Simulation summary

| formula | symmetry | case | method | remark | WF [eV] | experimental value |
|---|---|---|---|---|---|---|
| orthorhombic WMoSi4 (110) surface | Cmme | 5.9 Å thick | PBE | - | 4.8 | - |
| monoclinic Ni2Cu5 (100) surface | C2/m | 8.2 Å thick | PBE | - | 4.4 | - |
| trigonal Si2CGe (11-20) surface | P3m1 | 5.2 Å thick | PBE | - | 4.9 | - |
| TaMoGe2Si2 | C2/m | (100) surface, 12.2 Å film | PBEsol | - | 4.2 | - |
| rhombohedral graphite (C) | R-3m | sheet, 4L | LDA | doubtful | 4.5 | C (graphene, P63/mmc): work function 4.39 eV (monolayer, threshold X-PEEM) |
| rhombohedral MoSeTe | R3m | sheet, 4L | PBE+D3(BJ) | doubtful | 5.3 | - |
| Be2B | - | (111) film, about 11 Å thick, with Ti for the outermost Be | PBEsol | - | 3.9 | - |
| NiSi2 | Fm-3m | (111) surface, 15.7 Å film | PBEsol | - | 4.7 | NiSi2 (Fm-3m): work function 5.03 eV |
| PtCdPb | - | (110) film, t ≈ 9 Å, outermost Cd atoms replaced with Ag | PBEsol | - | 4.5 | - |
| orthorhombic TiNbSi4 (110) surface | F222 | 8.3 Å thick | LDA | - | 4.5 | - |
| trigonal CrPtTe2 (11-20) surface | P-3m1 | 8.3 Å thick | LDA | - | 4.8 | - |
| RuNiSi4 | C2/m | (100) surface, 6.3 Å film | PBE | - | 5.0 | - |